DFT results

Task: estimate the RPA@r2SCAN result for GeP (P-6m2) (remark: doubtful: it includes the strain energy of another functional's geometry).
Answer: energy per atom referenced to the P$\bar{3}$m1 structure 362.9 meV per atom

Q: What does DFT-LDA give for Sr2ZnPbS4 (P2/m)?
A: The average electron effective mass is 0.23 m0.

Q: What does GGA-PBEsol give for FrK3F4 (Cmmm) (remark: doubtful)?
A: The hole effective mass (harmonic mean over directions) is 2.553 m0.

Task: estimate the r²SCAN result for HfNbMo (Imma).
Answer: ΔH$_f$ -0.09 eV/atom

Q: What does GGA-PBEsol give for Ti$_2$PtPdGa$_2$ (#187)?
A: The compression modulus is 170 GPa.

Q: What does GGA-PBEsol give for wurtzite CdS (-0.5% strain applied along the [1$\bar{1}$00] axis)?
A: The min. optical phonon freq. at Γ (imag. as negative) is 43.22 cm^-1, the average κ$_L$ at 300 K is 13.66 W/(m·K), the κ$_L$ perpendicular to c at 300 K is 13.44 W/(m·K), the c-axis lattice thermal conductivity at 300 K is 14.12 W/(m·K) and the isotropic average of the lattice thermal conductivity tensor at 300 K in the absence of isotopic disorder is 14.39 W/(m·K).
In experiments on unstrained CdS (P63mc), the thermal conductivity is 16 W/(m K) (300 K) and the thermal conductivity is 20 W/(m K) (along c, 300 K). In experiments on unstrained CdS (greenockite, P63mc), the thermal conductivity is 14 W/(m K) (in the basal plane).

Task: estimate the r²SCAN result for GdCuO2 (R-3m).
Answer: magnetization M 1.75 μB/atom

Q: What does r2SCAN+rVV10 give for Zr$_3$STe$_5$ (#156)?
A: The DOS within ~0.2 eV of E$_F$ is 0.199 states/eV per atom.

Q: What does SCAN give for Sc$_2$CSb (#194) (remark: doubtful: it includes the strain energy of another functional's geometry)?
A: The ΔH$_f$ is -0.89 eV/atom.

Task: estimate the r²SCAN result for CrB-type NiB.
Answer: ΔH$_f$ -0.25 eV/atom
Measurements on it find a formation enthalpy of -46.4 kJ/mol (orthorhombic, 298 K).

Q: What does DFT-LDA give for GaBP2 (R3m)?
A: The theoretical energy gap is 0.21 eV.

Q: What does r²SCAN give for AgCuGa$_2$O$_4$ (#187) (biaxial ε$_∥$ = -2.4%, (0001) plane)?
A: The volume is 11.0 Å^3/atom.

Q: What does WC give for Au$_2$AgZn (#225) (P = 16 GPa)?
A: The volume is 15.0 Å^3/atom.

Task: estimate the HSE result for ScPdAgZn (#216).
Answer: theoretical energy gap 0.00 eV

Q: What does r²SCAN give for Y2ZnGa (P4/mmm)?
A: The theoretical energy gap is 0.00 eV.

Task: estimate the DFT-LDA result for Mg$_3$TiRh$_4$ (#166).
Answer: DOS within ~0.2 eV of E$_F$ 0.404 states/eV per atom

Q: What does HSE give for TiCuGa$_2$ (#123)?
A: The ΔH$_f$ is -0.41 eV/atom.

Q: What does rMS-RPBEl give for NbGaF$_6$ (#149) (biaxial ε$_∥$ = +0.8%, (0001) plane)?
A: The volume is 21.4 Å^3/atom.

Task: estimate the HSE result for W3TiC4 (P-6m2).
Answer: theoretical energy gap 0.00 eV

Q: What does r2SCAN+D3(BJ)-ATM give for rock-salt AlN (biaxial ε$_∥$ = -3.6%, (001) plane)?
A: The volume is 7.8 Å^3/atom.
In experiments on unstrained AlN (P63mc), the volume is 10.43 Å³/atom (diffraction).

Q: What does GGA-PBEsol give for RbNaS (#129)?
A: The volume is 27.2 Å^3/atom.
Experiment gives it a volume of 27.78 Å³/atom (diffraction).

Q: What does rVV10 give for P2S3 (Pnma)?
A: The ΔH$_f$ is -0.13 eV/atom.
Experiment gives P2S3 (phase not stated) a formation enthalpy of -19.2 kcal/mol (298 K).

Task: estimate the GGA-PBEsol result for AuCuGa$_2$Te$_4$ (#121).
Answer: polycrystalline shear modulus in the Voigt-Reuss-Hill approximation 21.24 GPa, E$_{Hill}$ 56.46 GPa, elastic modulus C$_{11}$ 73.48 GPa, elastic modulus C$_{12}$ 44.75 GPa, elastic modulus C$_{13}$ 46.46 GPa and elastic modulus C$_{33}$ 72.37 GPa

Task: estimate the r2SCAN+rVV10 result for Ga$_4$AlP$_4$As (#119).
Answer: ΔH$_f$ -0.54 eV/atom